CuSiF<sub>6</sub> [#2] by SevenNet-l3i5 (machine-learned potential) -> bulk modulus 38 GPa
RuCaSrH<sub>6</sub> [#216] by DFT (PBEsol) -> volume 11.0 Å³ per atom
Bi<sub>2</sub>Ti<sub>3</sub>TaP<sub>2</sub> [#156] by PET-MAD-S 1.6 (machine-learned potential) -> bulk modulus 116 GPa
ordered KRu<sub>2</sub>As<sub>1.5</sub>P<sub>0.5</sub> [#38] by hybrid DFT (HSE06) -> volume 21.4 Å³ per atom
Sr3Al3Si2SbO14 [P321], +0.75% biaxial strain in the (0001) plane by MACE-MPA-0 (machine-learned potential) -> volume 13.3 Å³ per atom
AuCu3-type Sn<sub>3</sub>La by DFT-LDA -> density of states within about 0.4 eV of the Fermi level 0.586 states/eV per atom
Co2B [Fddd] by DFT (r2SCAN) -> formation energy -0.21 eV per atom
hexagonal Gd<sub>2</sub>O<sub>3</sub> [#164], (11-20) biaxial strain, ε = +1.6% by DFT (PBEsol) -> lattice constant a 3.736 Å, lattice constant c 5.927 Å, density 8.536 g/cm³, mean distance to the nearest neighbour 2.300 Å, shortest distance from Gd to its first shell of neighbours 2.232 Å, longest distance from Gd to its first shell of neighbours 2.647 Å [measured: unstrained Gd2O3 (Ia-3): density = 7.41 g/cm³ (288 to 298 K)]
MgCaTeSO<sub>8</sub> [#156] by PET-OMat-S (machine-learned potential) -> volume 14.6 Å³ per atom
ordered In<sub>0.375</sub>Ga<sub>0.625</sub>As [#160], ordering with R3m symmetry, 25% of pairs unlike by hybrid DFT (HSE06) -> calculated smallest direct gap 0.585 eV
MnGe [#221], constrained to the MnSi lattice by SCAN -> net magnetic moment 0.41 μB per atom [measured: unstrained MnGe (cubic B20 (FeSi type), P213): saturation moment per atom = 1 μB (ceramic, high-field magnetisation)]
Mg<sub>2</sub>SnCdO<sub>4</sub> [#25] by LMBJ -> mean electron effective mass 0.53 electron masses
BiIrTi<sub>6</sub> [#200] by PET-OMat-S (machine-learned potential) (remark: without LO-TO splitting) -> highest zone-center phonon frequency 317 cm⁻¹
C<sub>8</sub>H<sub>9</sub>IN<sub>2</sub>O<sub>3</sub> [#2] by r2SCAN+D4 -> formation energy -0.37 eV per atom
ordered Ga<sub>0.6</sub>Al<sub>0.4</sub>P<sub>0.8</sub>Sb<sub>0.2</sub> [#44], (001) biaxial strain, ε = +4.5% by hybrid DFT (HSE06) -> longest distance from Ga to its first shell of neighbours 2.610 Å, strain normal to the (001) plane -4.207 %
Ti<sub>2</sub>HfS<sub>6</sub> [#12] by hybrid DFT (HSE06) -> calculated smallest direct gap 1.159 eV
dolomite MgCaC<sub>2</sub>O<sub>6</sub> [#148] by GW (G0W0 from PBEsol) -> calculated band gap 8.34 eV
C<sub>9</sub>H<sub>11</sub>NO<sub>3</sub> [#1] by HSE06+D3 -> volume 9.0 Å³ per atom [measured: volume = 9.32 Å³/atom (173 K, diffraction)]
fergusonite LuNbO4 [C2/c], -1% uniaxial strain along [010] by HSE12s+SOC -> calculated smallest direct gap 5.754 eV, hole mass (harmonic mean over directions) 1.684 m_e, energy relative to the unstrained cell 0.836 meV/atom, uniaxial stress, positive in tension -2.296 GPa
Al<sub>5</sub>Ni<sub>4</sub>Ta [#123] by DFT (PBEsol) -> calculated band gap 0.00 eV
Au<sub>6</sub>Sr<sub>2</sub>Ge [#225], constrained to the Sr<sub>2</sub>Au<sub>6</sub>Sn lattice by MS1 -> density of states within about 0.2 eV of the Fermi level 0.314 states/eV per atom
RhCsS<sub>2</sub> [#160] by DFT (r2SCAN) -> density 5.523 g/cm³, mean distance to the nearest neighbour 2.657 Å, lattice constant a 3.732 Å, lattice constant c 22.43 Å, mean distance from the Rh site to its 6 nearest neighbours 2.430 Å
CrRuIrGa [R3m], +2% uniaxial strain along [1-100] by hybrid DFT (HSE06) -> net magnetic moment 0.00 μB per atom
BiLiOSe [#129] by SevenNet-l3i5 (machine-learned potential) (remark: without LO-TO splitting) -> highest zone-center phonon frequency 483 cm⁻¹